{"formula": "Ca₃Ni₄Si₄N₃", "sg": "No. 139", "xc": "rVV10", "D(E) averaged from about 0.4 eV below to about 0.4 eV above E_F [states/eV per atom]": 0.276}
{"formula": "LaIrAl", "sg": "No. 62", "case": "(010) surface plane, d_slab = 8.5 Å", "xc": "DFT-r2SCAN", "D(E) averaged from about 0.2 eV below to about 0.2 eV above E_F [states/eV per atom]": 0.572}
{"formula": "LaRhPdSi₂", "sg": "No. 119", "xc": "DFT-PBEsol", "bulk modulus B_0 [GPa]": 134}
{"formula": "RbTiSe₂", "sg": "No. 15", "case": "(001) surface plane, d_slab = 11.0 Å", "xc": "DFT (LDA)", "remark": "doubtful: it includes the strain energy of another functional's geometry", "γ_surf [J m⁻²]": 0.70}
{"formula": "Sr₃MgIn", "sg": "No. 15", "case": "Cd substituting for In, substitution level 1/6", "xc": "DFT-HSE06", "substitution energy [eV]": 0.46}
{"formula": "Ti3ZnAl2", "sg": "P4/mmm", "case": "(110) surface, 7.9 Å film", "xc": "DFT-HSE06", "D(E) averaged from about 0.2 eV below to about 0.2 eV above E_F [states/eV per atom]": 0.842}
{"formula": "ZrCo₂Al", "sg": "No. 221", "xc": "DFT-HSE06", "D(E) averaged from about 0.4 eV below to about 0.4 eV above E_F [states/eV per atom]": 0.417, "spin polarization around the Fermi energy [%]": -17.68, "highest spin moment of any atom [Bohr magnetons]": 1.638}
{"formula": "K4BeP2", "sg": "R-3m", "xc": "DFT-HSE06", "calculated smallest valence-to-conduction band gap at the same k-point [eV]": 1.845}
{"formula": "TiSn₃S₈", "sg": "No. 156", "case": "N substituting for S (site 6 of 8), substitution level 1/24", "xc": "r2SCAN+D3(BJ)", "M_tot per cell [Bohr magnetons]": 1, "highest spin moment of any atom [Bohr magnetons]": 0.742}
{"formula": "Sc5RuPd4", "sg": "P4/mmm", "case": "(110) surface, 9.1 Å film", "xc": "HSE03", "calculated E_gap [eV]": 0.00}
{"formula": "Ti₆CoS₂", "sg": "No. 189", "xc": "DFT-PBEsol", "bulk modulus B_0 [GPa]": 163}
{"formula": "Cs₂ZnSnTe₃Se", "sg": "No. 8", "xc": "GAM", "V/N [Å^3/atom]": 41.6}
{"formula": "Y5Ir4Ni", "sg": "P4/mmm", "xc": "GAM", "remark": "doubtful: it includes the strain energy of another functional's geometry", "enthalpy of formation [eV/atom]": -0.48}
{"formula": "LaPtBi", "sg": "No. 186", "xc": "MACE-MPA-0 (machine-learned potential)", "C44 [GPa]": 36.68, "Poisson's ratio (Voigt–Reuss–Hill average)": 0.356, "speed of sound (longitudinal, polycrystalline) [km s⁻¹]": 2.839, "speed of sound (shear waves, polycrystal) [km s⁻¹]": 1.342, "elastic-constant Debye temperature T_D [K]": 150.1}
{"formula": "SrAg₄Zn", "sg": "No. 156", "xc": "AM05", "D(E) averaged from about 0.4 eV below to about 0.4 eV above E_F [states/eV per atom]": 0.405}
{"formula": "AuCoF₆", "sg": "No. 2", "case": "atomically thin sheet, layer count 1", "xc": "DFT-HSE06", "electron affinity [eV]": 6.87}
{"formula": "La5Ir2Zn5", "sg": "C2/m", "case": "(100) surface, 11.5 Å film", "xc": "DFT-HSE06", "work function [eV]": 2.59}
{"formula": "Mn₅Fe₅Ga₂", "sg": "No. 12", "case": "Mo substituting for Fe (next to 3 Fe, 3 Ga and 6 Mn), x_Mo = 6.67%", "xc": "DFT-PBEsol", "remark": "doubtful", "a [angstrom]": 10.74, "b [angstrom]": 3.568, "unit-cell edge length c [angstrom]": 7.884, "average bond length at the dopant site (12 nearest neighbors) [angstrom]": 2.574, "volume change per atom [%]": 1.205}
{"formula": "Ta₃Ir₃RuAl", "sg": "No. 139", "xc": "TM", "remark": "doubtful", "excess enthalpy over a mechanical mixture of P4/mmm Ta₃Ru₄Al and P4/mmm Ta₃Ir₄Al [meV atom⁻¹]": 26.85}
{"formula": "WVO₄", "sg": "No. 113", "case": "(100) surface plane, d_slab = 9.4 Å", "xc": "rMS-RPBEl", "work function [eV]": 4.95}
{"formula": "pyrite-type RuO₂", "case": "C substituting for O, substitution level 1/16", "xc": "HSE03", "remark": "doubtful: the cell isn't fully relaxed", "D(E) averaged from about 0.4 eV below to about 0.4 eV above E_F [states/eV per atom]": 0.331}
{"formula": "Pd₅HgSe", "sg": "No. 123", "xc": "DFT-r2SCAN", "a [angstrom]": 4.038, "unit-cell edge length c [angstrom]": 7.116, "experimental value": "a = 4.013, c = 7.039 Å (powder XRD)"}
{"formula": "WTiMo₂Te₈", "sg": "No. 187", "case": "neutral W-site vacancy, relative to the pure elements, supercell of 48 atoms", "xc": "optB86b-vdW", "remark": "doubtful: it includes the strain energy of another functional's geometry", "E_form [eV]": 2.35}
{"formula": "HfZrCN", "sg": "P3m1", "xc": "PET-OMat-S (machine-learned potential)", "enthalpy of formation [eV/atom]": -1.27}